Simulation summary

Within HSE06+D3, a 2D sheet of At in Cmce (N = 3 layers) is found to have a computed energy band gap of 1.4 eV. Within HSE06, the (100) surface plane of WPt₂Ni in I4/mmm (film thickness 3.8 Å) is found to have a computed energy band gap of 0.0 eV. Within HISS+SOC, a sheet of BiSbSeTe2 in R-3m (2 layers) is found to have a computed energy band gap of 0.4 eV. Ag₃I₂ClBr₆ in C2/m was studied in HSE06, where its computed energy band gap equals 1.4 eV. AgAlSe₂ in P4̄m2 was studied in B1WC, where its computed energy band gap equals 1.8 eV. When AgAlSe2 (I-42d) is measured, the band gap is 2.55 eV. The (100) surface of CaScPt2Al in I-4m2 (10.4 Å film) was studied in HSEsol, where its computed energy band gap equals 0.0 eV. Within r2SCAN, the (010) surface plane of Au₃Sn₂ in Fdd2 (film thickness 10.4 Å) is found to have a computed energy band gap of 0.0 eV. A 2D sheet of OsO₂Cl₂ in I4/mmm (1 ML) was studied in PBEsol+SOC, where its computed energy band gap equals 0.0 eV. Fe₃Pt₄Ni₄ in Immm was studied in r2SCAN, where its computed energy band gap equals 0.0 eV. Within r²SCAN+D3(BJ), a 2D sheet of TiSn₂S₆ in R3̄ (N = 2 layers) (remark: doubtful: the cells may differ in a second way, such as a distortion that only some of them made, so their differences needn't come from the stated change) is found to have a computed energy band gap of 0.8 eV. The (10-10) surface of LaScCu4 in P6/mmm (14.6 Å film) was studied in HISS, where its computed energy band gap equals 0.0 eV. Within HSE06, the (100) surface plane of In₃Ga₂Te₃Se₂ in I4/mmm (film thickness 8.3 Å) is found to have a computed energy band gap of 0.0 eV. Within HSEsol, the (110) surface plane of PbClBr in Pnma (film thickness 7.8 Å) is found to have a computed energy band gap of 4.2 eV. lithium azide (LiN3) in C2/m was studied in HISS, where its computed energy band gap equals 5.6 eV. Within HSEsol, the (100) surface plane of LaGa₃Al in I4mm (film thickness 11.2 Å) is found to have a computed energy band gap of 0.0 eV. Within sX-LDA, Mg₄NbSbAs₆ in Cm is found to have a computed energy band gap of 0.3 eV. The (101̄0) surface plane of alpha-UO₃ in P3̄m1 (film thickness 19.5 Å) was studied in PBEsol, where its computed energy band gap equals 1.8 eV. In the lab, UO3 (P-3m1) shows a band gap of 2.26 eV (film, UV-vis spectroscopy). Within HSEsol, Ba₄GeTeBr₂ in P2/m is found to have a computed energy band gap of 0.3 eV. Within SCAN+rVV10, Rb₄K₂AsBi in P3m1 is found to have a computed energy band gap of 0.1 eV. Within PBEsol, Pd₆CuAg₃Sb₂ in Cm is found to have a computed energy band gap of 0.0 eV. The (100) surface plane of Li₂RaGeSe₄ in I4̄2m (film thickness 10.5 Å) was studied in N12-SX, where its computed energy band gap equals 2.7 eV. Within HISS, the (010) surface plane of SrHOBr in C2/m (film thickness 10.6 Å) is found to have a computed energy band gap of 6.0 eV. Within r²SCAN+SOC, the (001) surface plane of B1 ScAs (film thickness 16.2 Å) is found to have a computed energy band gap of 0.0 eV. When bulk ScAs (Fm-3m) is measured, the band gap is 0 eV (metallic, no gap). Within HSE06, the (100) surface plane of Hf₅C₄N in C2/m (film thickness 18.7 Å) is found to have a computed energy band gap of 0.0 eV.